Computed values

- triclinic BaAg2GeSSe3 (space group P1), under uniaxial strain of -1% in the [100] direction: r2SCAN lowest optical-branch frequency at the BZ center (negative for an imaginary mode) 35.68 cm⁻¹
- rhombohedral NaSbSe2 (space group R-3m), keeping the NaGdSe2 lattice: BLYP+U computed smallest direct gap 0.898 eV; vs experiment: unstrained NaSbSe2 (Fm-3m): band gap = 1.3 eV (298 K, approximate)
- tetragonal TiIrCoGe (space group I-4m2), uniaxially strained by +2% along [001], zero transverse strain: PBEsol (remark: without LO-TO splitting) top zone-centre optical mode 289 cm⁻¹
- hexagonal HfZr2 (space group P-6m2): r2SCAN resistivity ρ at 300 K 47.1 micro-ohm cm
- tetragonal Rh2CoAl3 (space group P4/mmm): HSE06 formation enthalpy -1.10 eV atom⁻¹
- tetragonal ScIrZn2 (space group I4/mmm): r2SCAN basal-plane ρλ 11.04 10⁻¹⁶ Ω m², ρλ along the c-axis 17.64 10⁻¹⁶ Ω m²
- face-centered cubic Ir: r2SCAN average volume per atom 14.2 Å³/atom; vs experiment: volume = 14.15 Å³/atom (diffraction)
- LiTaN2 (space group I-42d): evGW0@r²SCAN computed bandgap energy 3.02 eV
- tetragonal MgNb2Rh3 (space group P4/mmm): PET-OMat-S (machine-learned potential) lowest optical-branch frequency at the BZ center (negative for an imaginary mode) 79.47 cm⁻¹
- SrAg2PbS4 (space group I-42m): HISS (remark: doubtful: the cells may differ in a second way, such as a distortion that only some of them made, so their differences needn't come from the stated change) lowest optical-branch frequency at the BZ center (negative for an imaginary mode) 38.47 cm⁻¹
- rhombohedral In2Al2As3Sb (space group R3m), under uniaxial strain of +1% in the [1-100] direction: PET-OMat-S (machine-learned potential) lowest optical-branch frequency at the BZ center (negative for an imaginary mode) 25.54 cm⁻¹
- orthorhombic ScIr2CuB2 (space group Cmmm): optB86b-vdW mean density of states in a window of roughly ±0.2 eV centred on EF 0.514 states/eV per atom
- tetragonal GaAsO4 (space group I41/amd): r²SCAN+D4 conduction-band effective mass 0.24 m0
- trigonal SrSnP2O8 (space group P-3): BLYP harmonic mean of the directional hole effective masses 2.004 m0
- CsPbBr3 (space group R-3c), -3% biaxial strain in the (0001) plane: LDA (remark: without LO-TO splitting) top zone-centre optical mode 176 cm⁻¹
- monoclinic MgCuAl4 (space group C2/m): r2SCAN (remark: without LO-TO splitting) top zone-centre optical mode 355 cm⁻¹